When a (001) slab of Pd-Ni-Cu compound PdNi4Cu4 (space group No. 139) (t_film = 5.3 Å) is calculated with HSE06 hybrid DFT, the WF is 4.31 eV. We ran PBEsol+D4 on the neutral H_i defect in USiS (space group No. 129) (simulation box of 24 atoms) and found that its density of states within about 0.4 eV of the Fermi energy is 1.538 states/eV per atom, its spin polarisation of the electronic states near the Fermi level is 52.67 %, its M_tot per cell is 13.93 μB and its maximum local spin moment is 1.433 μB. When a (100) slab of FrK2NbO4 (francium potassium niobium oxide) (space group No. 121) (t_film = 9.7 Å) is calculated with DFT (PBEsol), the CBM depth below vacuum is 2.48 eV. We ran mBEEF on the (11-20) surface of KTlO2 (space group R-3m) (3.4 Å film) and found that its CBM depth below vacuum is 2.82 eV. We ran DFT (PBEsol) on Br substituting for B (site 2 of 3) in YB4 (space group P4/mbm) (1 in 32) and found that its substitution energy E_sub is 6.14 eV. We ran DD-PBE0+SOC on InGa5P6 (space group Pmm2) and found that its calculated maximum gap around the Fermi energy is 1.991 eV and its calculated energy separation between the highest filled and lowest empty states is 1.991 eV. When Cs2TaVCl12 (space group P2/m) is calculated with HSE06 hybrid DFT, the formation enthalpy is -1.49 eV/atom. When Pb4SnS5 (lead tin sulfide) (space group No. 12) is calculated with SevenNet-l3i5 (machine-learned potential), the cell volume per atom is 26.7 Å³/atom. We ran r2SCAN meta-GGA on AgTlI2 (silver thallium iodide) (space group No. 140) and found that its cell volume per atom is 34.4 Å³/atom. Measurements on it find a volume of 33.30 Å³/atom (diffraction). When In3AlGaPAs4 (space group C2) is calculated with GAM (remark: doubtful: it includes the strain energy of another functional's geometry), the mixing energy relative to In3Al2PAs4 and In3Ga2PAs4 in the Imm2 structure is 3.853 meV per atom. When a (010) slab of Mg-Pd-Au compound Mg3PdAu (space group No. 63) (t_film = 7.9 Å) is calculated with TM (remark: doubtful: it includes the strain energy of another functional's geometry), the surface formation energy is 0.92 J/m². We ran SCAN+rVV10 on La3PdGa3Ge2 (lanthanum palladium gallium germanide) (space group No. 189) (remark: doubtful: it includes the strain energy of another functional's geometry) and found that its formation enthalpy is -0.86 eV/atom. We ran DFT (PBEsol) on a (100) slab of YCoRuGe2 (yttrium cobalt ruthenium germanide) (space group No. 119) (t_film = 8.1 Å) and found that its WF is 4.44 eV. We ran PET-MAD-S 1.6 (machine-learned potential) on the neutral H_i defect in Y-Pt-Cu compound YPt2Cu (space group No. 123) (relative to the pure elements, supercell of 32 atoms) and found that its formation enthalpy is 0.40 eV. We ran HISS on a Ga2SSeTe(010) slab (space group No. 8) (t_film = 9.7 Å) and found that its CBM depth below vacuum is 3.55 eV. When Hf3Ti3VN7 (space group R3m) is calculated with PET-OMat-S (machine-learned potential), the bulk elastic modulus is 255 GPa. When a (110) film of Mg-Ti-Cu-In compound MgTiCuIn (~11 Å thick, outermost In replaced by Al) is calculated with HSEsol, the density of states within about 0.2 eV of the Fermi energy is 0.344 states/eV per atom, the spin polarisation of the electronic states near the Fermi level is 3.35 % and the maximum local spin moment is 1.092 μB. When a (001) slab of W-Pt compound WPt12 (space group No. 204) (t_film = 3.7 Å) is calculated with DFT (PBEsol), the density of states within about 0.2 eV of the Fermi energy is 1.692 states/eV per atom. When the (11-20) surface of InGaAl3Sb5 (space group R3m) (6.6 Å film) is calculated with HSE06 hybrid DFT, the calculated band gap is 0.58 eV. We ran DFT (PBEsol) on ZrMo2N3 (zirconium molybdenum nitride) (space group No. 193) and found that its density of states within about 0.4 eV of the Fermi energy is 0.444 states/eV per atom. We ran r2SCAN meta-GGA on cubic perovskite BaNbO3 (space group Pm-3m) (remark: doubtful: the k-mesh, or the interpolation on it, may be too coarse) and found that its density of states within about 0.4 eV of the Fermi energy is 0.291 states/eV per atom. When a (100) slab of W2B3 (tungsten boride) (space group No. 44) (t_film = 9.1 Å) is calculated with r2SCAN meta-GGA, the mean distance to the closest neighbouring atom is 1.931 angstrom, the film thickness measured between the outermost atomic centers is 7.672 angstrom and the smallest interatomic separation is 1.668 angstrom. We ran WC on the (001) surface of RhSn4 (space group I41/acd) (11.6 Å film) and found that its density of states within about 0.2 eV of the Fermi energy is 0.454 states/eV per atom. We ran PET-OMAD-S (machine-learned potential) on the (100) surface of Cs2AgBiCl6 (space group I4/m) (3.8 Å film) and found that its surface formation energy is 0.23 J/m². We ran LDA (VWN) on ScHfTe4 (scandium hafnium telluride) (space group No. 10) and found that its density of states within about 0.2 eV of the Fermi energy is 0.372 states/eV per atom. When Ga substituting for Zn in CuZn2P2O8 (space group P-1) (1 in 4) is calculated with r2SCAN meta-GGA, the M_tot per cell is 1 μB and the maximum local spin moment is 0.426 μB. When the neutral V_Y defect in Y2CI2 (space group No. 166) (simulation box of 35 atoms) is calculated with HSE06+D3(BJ), the calculated energy separation between the highest filled and lowest empty states is 0.589 eV, the M_tot per cell is 3 μB and the maximum local spin moment is 0.606 μB. We ran r2SCAN meta-GGA on ZrTi3V8N4 (zirconium titanium vanadium nitride) (space group No. 107) and found that its density ρ is 6.007 g/cc, its mean distance to the closest neighbouring atom is 2.141 angstrom, its lattice parameter a is 4.358 angstrom, its lattice parameter c is 20.33 angstrom, its mean Ti–neighbor distance (5 nearest neighbors) is 2.162 angstrom and its mean Zr–neighbor distance (5 nearest neighbors) is 2.180 angstrom. When the neutral Ni_Al defect in Ti-Ru-Ni-Al compound Ti2Ru2NiAl (space group No. 156) (simulation box of 36 atoms) is calculated with r2SCAN meta-GGA, the mean radial displacement of the defect's first coordination shell (positive outward) is -0.005 angstrom and the maximum atomic displacement in the host lattice is 0.088 angstrom. When a (110) slab of Zr-Mn-Rh compound Zr2MnRh (space group No. 123) (t_film = 9.0 Å) is calculated with HSE06 hybrid DFT, the magnetic moment is 0.55 μB per atom. We ran DFT (PBEsol) on a Fe2Nd2O3Se2(100) slab (space group No. 139) (t_film = 3.9 Å) and found that its surface formation energy is 0.70 J/m². When a (010) slab of Ti-Mo-Bi compound Ti4MoBi (space group No. 12) (t_film = 5.1 Å) is calculated with DFT (PBEsol), the WF is 3.55 eV.